DFT results

Mo2N (20-21) surface in P63/mmc by DFT-r2SCAN (remark: perhaps lowered by a distortion) -> surface formation energy 2.73 J/m2
TlHfO(AsO4) in Pna21 by DFT-HSE06 -> calculated Eg (direct) 5.19 eV, calculated band gap including spin-orbit coupling 4.95 eV
Ga2La2Te in R-3m by r2SCAN+rVV10 -> crystallographic density Dx 6.54 g/cm^3, E_hull (compound itself excluded from the hull) -51 meV per atom, atomisation energy per atom 4.69 eV per atom, density of states at the Fermi level 0.26 per eV per atom
BeAl2SiN4 in Pc by the study of doping limits (r2SCAN, against HSE06's band edges) -> p-type Fermi-level pinning energy above the valence-band maximum 2.26 eV, n-type doping limit below the conduction band minimum 2.03 eV
Ba2OTe (001) surface in P4/nmm by DFT-r2SCAN -> ionisation energy I at the semilocal level 4.18 eV, electron affinity (semilocal DFT) 1.98 eV
Ca4O7Te (11-1) surface in P21 by DFT-r2SCAN -> surface formation energy 1.17 J/m2
Hg2IrNa3Sn3 in P-62m by DFT-r2SCAN -> crystallographic density Dx 8.17 g/cm^3, E_hull (compound itself excluded from the hull) 32 meV per atom, atomisation energy per atom 2.59 eV per atom, density of states at the Fermi level 0.42 per eV per atom
CoBe4Al in F-43m, (311) surface, no spin by DFT-r2SCAN (remark: may be polar) -> surface formation energy 2.74 J/m2
AgIIn31P31 in R3m by r2SCAN+rVV10 -> mean atomic volume 25.7 Å³/atom
C4Ti3W (10-11) surface in P63/mmc by DFT-PBEsol -> surface formation energy 3.10 J/m2
Co2GaN3 in Imm2 by DFT-r2SCAN -> B0 160 GPa
rhombohedral Al4C3 in R-3m by DFT-r2SCAN -> magnetization M 0.00 μ_B/atom
Ag3AsO4 in I-42m by DFT-r2SCAN -> mean atomic volume 15.4 Å³/atom [observed: Ag3AsO4 (P-43n): volume 14.31 Å³/atom (diffraction)]
Ca2HfZrN4 in P2/m by DFT-r2SCAN -> modulus of rigidity (G) 137 GPa, Young's modulus of elasticity 327 GPa
F6Li2Sn in P-31m by r2SCAN+rVV10 -> magnetization M 0.00 μ_B/atom
Ca12Be17O29 in F-43m by DFT-HSE06 -> calculated Eg (direct) 3.40 eV
Sr7AgPd8F48 in P-1 by DFT-r2SCAN (remark: the magnetic order is undecided) -> magnetization M 0.02 μ_B/atom
Rh3Ir5 in P4/mmm by DFT-r2SCAN -> formation enthalpy -0.02 eV per atom
delta-O7Si2Y2 in Pnma by DFT-r2SCAN -> stabilization energy due to electron self-trapping 0.39 eV, separation between the self-trapped electron level and the bottom of the conduction band 2.67 eV, depth of the self-trapped electron level on Y 2.67 eV
Al4CaSrTe8 in P422, carriers: holes by HSE06 with spin-orbit coupling where it matters, averaged at 300 K, over all directions -> direction-averaged hole mass from HSE06 0.51 m_0
NbCoAl in Pnma by DFT-r2SCAN -> maximum local moment m_max 1.25 Bohr magnetons, Js 0.00 T, absolute spin polarisation at the Fermi level 0.00 %, energy gain of the FM state over the most stable alternative spin configuration -34 meV per magnetic atom
CsHf6N12RbSc4 in P2/m by DFT-r2SCAN -> crystallographic density Dx 8.64 g/cm^3, E_hull (compound itself excluded from the hull) 28 meV per atom, atomisation energy per atom 6.54 eV per atom, density of states at the Fermi level 0.10 per eV per atom
Bi2O12SbSc3 in P2/c, gap: HSE06, wavelength: 589, thickness: 500 by r2SCAN with spin-orbit coupling, by independent particles and with the shift to HSE06's gap, at 589 nm -> real part of the refractive index at 589 nm including spin-orbit effects (provided the direct gap exceeds the photon energy) 2.21, birefringence at 589 nm (if below the direct band gap, with SOC) 0.085
BiS6Sc3 (01-12) surface in R3 by DFT-r2SCAN -> surface formation energy 0.48 J/m2
La6O12Re in R-3 by DFT-r2SCAN -> mean atomic volume 16.0 Å³/atom
C2Hf2NZr in P4/nmm by DFT-r2SCAN -> formation enthalpy -1.41 eV per atom
Ba3OZn (100) surface in I4/mcm by DFT-r2SCAN (remark: on (100), N next to Ba, H to Ba and O) -> dissociation barrier of adsorbed NH3 (r2SCAN) 0.33 eV
Ba14GdKO40Sc16 in Pm by DFT-r2SCAN -> formation enthalpy -3.40 eV per atom
CsInAs in Immm by r2SCAN+rVV10 -> crystallographic density Dx 4.70 g/cm^3, E_hull (compound itself excluded from the hull) 113 meV per atom, atomisation energy per atom 2.64 eV per atom
As7BiGa8 in F-43m by DFT-HSE06 -> formation enthalpy -0.37 eV per atom
Ni3Pt13Cu2 in P-31m by DFT-r2SCAN -> formation enthalpy -0.12 eV per atom
AlBeLiSe4Zn (110) surface in Pc by r2SCAN+rVV10 -> surface formation energy 0.46 J/m2